crystal & space group & method & cell volume per atom [Å³ per atom] & expt. \\
\hline
SrSbAs & P2$_1$/m & r2SCAN+rVV10 & 30 & - \\
Mg$_5$Au$_6$ & Immm & r2SCAN & 18 & - \\
Ca3NiC4 & C2/m & r2SCAN & 15 & - \\
Nb$_6$PtGa & I4/mmm & r2SCAN & 17 & - \\
potassium metaphosphate & P2$_1$/c & r2SCAN & 16 & volume = 15.87 Å³/atom (diffraction) \\
DyNiGa & Pnma & r2SCAN & 18 & - \\
CsRbSnCl6 & P312 & r2SCAN+rVV10 & 37 & - \\
ZrRuPdGa & I-4m2 & r2SCAN & 16 & - \\
strontium monosilicide & Pnma & r2SCAN & 28 & SrSi (Cmcm): volume = 27.64 Å³/atom (diffraction) \\
BaPdZnSb2 & P4/nmm & r2SCAN+rVV10 & 25 & - \\
copper(II) hypophosphite & P2$_1$/c & r2SCAN+rVV10 & 10 & volume = 10.84 Å³/atom (270 K, diffraction) \\
BiTeO$_4$F & C2/m & r2SCAN & 17 & - \\
LaY3Co2 & C2/m & r2SCAN & 26 & - \\
C13H19NO7 & P21 & r2SCAN+rVV10 & 8 & - \\
Ba$_3$Bi$_2$WO$_9$ & P$\bar{3}$c1 & r2SCAN & 16 & - \\
TiCr$_3$Pd$_{12}$ & P4/mmm & r2SCAN & 15 & - \\
Cs3Ac3PuO8 & R-3m & r2SCAN+U & 23 & - \\
La3CoSn & P-1 & r2SCAN & 29 & - \\
RbPdAs & C2/m & r2SCAN+rVV10 & 26 & - \\
La$_6$ZnGe & I4/mmm & r2SCAN & 31 & - \\
TiMnPt$_6$ & P6$_3$/mmc & r2SCAN & 15 & - \\
Sr2Cu3AuAl4 & P-4m2 & r2SCAN & 20 & - \\
Sc$_5$Mg$_2$Rh$_2$Cu & P4/mbm & r2SCAN & 20 & - \\
Ba$_2$GdAlSe$_5$ & P$\bar{1}$ & r2SCAN+rVV10 & 29 & - \\
NaIn$_2$CrF$_6$ & Fm$\bar{3}$m & r2SCAN+U & 15 & - \\
WMnPt$_4$ & P4/mmm & r2SCAN & 15 & - \\
Tl$_2$NpPu$_2$S$_6$ & C2/m & r2SCAN+rVV10 & 29 & - \\
YRh$_4$Ga$_2$ & Pnma & r2SCAN & 16 & - \\
Ba$_5$Sr$_2$Ca$_5$ & C2/m & r2SCAN & 54 & - \\
CaAgSn2 & Cmcm & r2SCAN & 25 & - \\
W$_3$CrB$_4$ & Amm2 & r2SCAN & 10 & - \\
C8H14ClGaN6S2 & P-1 & r2SCAN+rVV10 & 10 & - \\